Calculated properties

Ca2MnSbO6 (space group C2/m) by DFT-r2SCAN (remark: not the ground state) -> mean atomic volume 11.8 Å³ per atom
ZrScC$_4$ (space group P6/mmm) by DFT (LDA) -> mean atomic volume 8.4 Å³ per atom
Na$_2$LiCa$_6$N$_3$Se$_3$ (space group C2/m) by PET-MAD-S 1.6+D3(BJ) (machine-learned potential) -> mean atomic volume 19.3 Å³ per atom
MnFeCo$_4$Ga$_2$ (space group R$\bar{3}$m), R$\bar{3}$m configuration, 50% heteroatomic pairs by BEEF-vdW -> net magnetic moment μ 1.17 Bohr magnetons per atom
Sb$_2$InSn (space group P4/mmm) by DFT-HSE06 -> second-order elastic constant C$_{44}$ 13.97 GPa, Hill-averaged Poisson ratio 0.325, aggregate compressional wave velocity V$_P$ 3.528 km/s, S-wave velocity of the polycrystalline material 1.796 km/s, Debye temperature Θ$_D$ from the average sound velocity 196.5 K
sodium tin trichloride (space group P1), keeping the AgSnCl$_3$ lattice by DD-r2SCANH -> calculated minimum vertical band gap 5.310 eV
MnFeRhGe (space group F$\bar{4}$3m), -2.4% (111) biaxial strain, out-of-plane dimension fixed by PBEsol+DMFT -> largest persistent d-electron local moment in the paramagnet 3.353 μB, largest instantaneous d-electron local moment 3.548 μB
Hf2Nb3MoC4 (space group P3m1) by WC (remark: doubtful: the average over energy may be far from the value at the Fermi level itself, and can even change the other way) -> D(E) averaged from about 0.2 eV below to about 0.2 eV above E$_F$ 0.712 states/eV per atom
Ga$_2$Al$_2$BP$_5$ (space group R3m) by PET-OMAD-S (machine-learned potential) -> E$_{form}$ -0.32 eV atom⁻¹
C6H15N3O7 (space group P21), at 1.5 GPa by HSE06+D3(BJ) -> mean atomic volume 8.0 Å³ per atom [observed: C6H15N3O7 (P21) at ambient pressure: volume 8.63 Å³/atom (98 K, diffraction)]
TiMo$_2$Cu (space group P4mm) by DFT-r2SCAN -> mean atomic volume 14.8 Å³ per atom
FePd$_4$Ni$_4$ (space group I4/mmm) by BEEF-vdW -> calculated bandgap 0.00 eV
Mn$_2$Hg$_2$STe$_3$ (space group R3m) by DFT-PBEsol (remark: not the ground state) -> D(E) averaged from about 0.2 eV below to about 0.2 eV above E$_F$ 0.212 states/eV per atom, spin polarisation in the vicinity of the Fermi level -22.07 %, highest spin magnetic moment among all atomic sites 4.179 μB
TaPt4Se8Te2 (space group P3m1) by PBEsol+SOC -> calculated bandgap 0.00 eV
Mo4S5Se2Te (space group P3m1) by rev-vdW-DF2 -> E$_{form}$ -0.82 eV atom⁻¹
silica (space group P6$_2$22) by DFT-PBEsol (remark: without LO-TO splitting) -> highest phonon wavenumber at q = 0 (without LO–TO splitting) 1175 cm^-1 [observed: SiO2 (P42/mnm): highest zone-centre phonon 966.2 cm⁻¹ (Raman)]
C$_{11}$H$_{20}$N$_2$O$_3$ (space group P1), under an applied pressure of 2 GPa by r2SCAN+D3(BJ) (remark: doubtful) -> hole effective mass (harmonic mean over directions) 4.251 mₑ
RbLaS₂ (space group P6₃/mmc, #194) by DFT-HSE06 -> mean atomic volume 30.8 Å³ per atom [observed: RbLaS2 (R-3m): volume 30.54 Å³/atom (293 K, diffraction)]
Cs$_2$NaMnH$_6$ (space group P$\bar{3}$m1), (0001) biaxial strain, ε = +1.5% by B1WC -> net magnetic moment μ 0.20 Bohr magnetons per atom
Ca$_2$MnMoO$_6$ (space group I4/m) by PET-OMat-S (machine-learned potential) -> mean atomic volume 12.4 Å³ per atom
CoPO (space group P213) by DFT-HSE06 -> E$_{form}$ -1.04 eV atom⁻¹
Ca2PdAu3In2 (space group P3m1) by PBEsol+SOC -> mean atomic volume 21.1 Å³ per atom
tetragonal calcium titanate (space group I4/mcm), uniaxial strain ∥ [110]: -0.75% by DFT-HSE06 -> frequency of the lowest Γ-point optical mode (negative values denote imaginary frequencies) -103.5 cm^-1
C16H14IN3Te2 (space group P1) by rVV10 -> mean atomic volume 12.3 Å³ per atom
Cu$_3$AgNb$_4$O$_{12}$ (space group P1), under an applied pressure of 7.5 GPa by DD-RSH-CAM -> calculated minimum vertical band gap 2.548 eV
Pb4ZnSe4Te (space group P3m1) by DFT-PBEsol -> D$_{calc}$ 7.692 g/cm3, average nearest-neighbor distance ⟨d$_{NN}$⟩ 2.796 Å, lattice parameter along the a axis 4.313 Å, lattice parameter c 17.93 Å, average of the 6 shortest interatomic distances from the Zn site 3.119 Å
Ru5Pt4 (space group I4/mmm), +2% uniaxial strain along [110] by SevenNet-l3i5 (machine-learned potential) -> strain energy E$_s$ 2.880 meV atom⁻¹, longitudinal stress in uniaxial tension (+) or compression (−) 3.194 GPa
CaFeAs$_2$O$_6$ (space group R3) by DFT (LDA) -> net magnetic moment μ 0.40 Bohr magnetons per atom
InSbTe$_3$ (space group Cmm2) by HSE06+D3(BJ) (remark: doubtful: it includes the strain energy of another functional's geometry) -> E$_{form}$ -0.19 eV atom⁻¹
Sc$_2$Pd$_3$Ag (space group P4mm), (001) biaxial strain, ε = +2% by DFT-r2SCAN -> lattice parameter along the a axis 3.485 Å, lattice parameter c 8.715 Å, D$_{calc}$ 8.112 g/cm3, average nearest-neighbor distance ⟨d$_{NN}$⟩ 2.807 Å, shortest center-to-vertex distance in the Pd coordination polyhedron 2.761 Å, maximum first-shell Pd–neighbour separation r$_{max}$ 3.485 Å
barium iron tantalate (space group P4/mmm), (001) biaxial strain, ε = +1.6% by r2SCAN+rVV10 (remark: not the ground state) -> net magnetic moment μ 0.49 Bohr magnetons per atom
PbTeO3 (space group P21/c) by DFT-r2SCAN -> D$_{calc}$ 6.989 g/cm3, lattice parameter along the a axis 6.886 Å, cell parameter along the b axis 7.546 Å, lattice parameter c 8.399 Å, conventional unit cell angle β 123.5 °, average of the 7 shortest interatomic distances from the Pb site 2.702 Å [observed: PbTeO3 (tetragonal): density 7.59 g/cm³ (calculated from X-ray cell)]